At the r²SCAN level, Gd4N2Se3 [C2/m] shows a largest atomic moment of 6.84 μB, a magnetisation of 0.00 T and a lead of parallel spins over the best other order of -5 meV per magnetic atom.
At the r²SCAN level, TiFe3Co8Al4 [R-3m] shows a largest atomic moment of 2.97 μB, a magnetisation of 1.01 T, a size of the spin polarisation at Fermi level of 90 % and a lead of parallel spins over the best other order of 11 meV per magnetic atom.
According to r²SCAN, YRe2B2 [Fddd] has a net moment of 0.00 μB/atom.
At the r²SCAN+U level, NaFeF4 (sodium tetrafluoroferrate(III)) [Fdd2] shows an energy of formation of -2.76 eV/atom.
At the r²SCAN+U level, CsFeMo2O8 [P-3m1] shows a density of 3.71 g/cm³ and an energy above competing phases of -11 meV/atom.
At the PBE level, CuB6S2 [C2/m] shows a density of 3.28 g/cm³, an energy above competing phases of 45 meV/atom and a cohesive energy of 5.35 eV/atom.
According to PBE, TiV2O5 [C2/c] has a largest atomic moment of 1.33 μB, a magnetisation of 0.55 T, a size of the spin polarisation at Fermi level of 90 % and a lead of parallel spins over the best other order of 7 meV per magnetic atom.
According to PBE, Fe3Co4Be [Im-3m] has a net moment of 1.71 μB/atom.
At the r²SCAN level, K2CuF5 [Pnma] shows a volume of 14.3 Å³/atom.
At the HSE06 level, γ-lithium iron dioxide shows an energy of formation of -1.93 eV/atom. When LiFeO2 (alloy, Fm-3m) is measured, the formation enthalpy is -750.7 kJ/mol (solution calorimetry).
At the r²SCAN level, Mg3ScBN4 [Cmcm] shows a density of 3.11 g/cm³, an energy above competing phases of 70 meV/atom and a cohesive energy of 5.07 eV/atom.
At the r²SCAN level, LiBeH3 [P-1] shows an energy of formation of -0.25 eV/atom.
According to r²SCAN, KHgBr3 [P213] has a computed least direct gap of 2.91 eV.
According to PBE, La3Ta2N6 [I4/mmm] has an energy of formation of -1.40 eV/atom.
According to r²SCAN, ThMnRhSi2 [P42/mmc] has a volume of 17.3 Å³/atom.
At the r²SCAN+U+rVV10 level, CsMoBr3 [C2/c] shows a net moment of 0.00 μB/atom.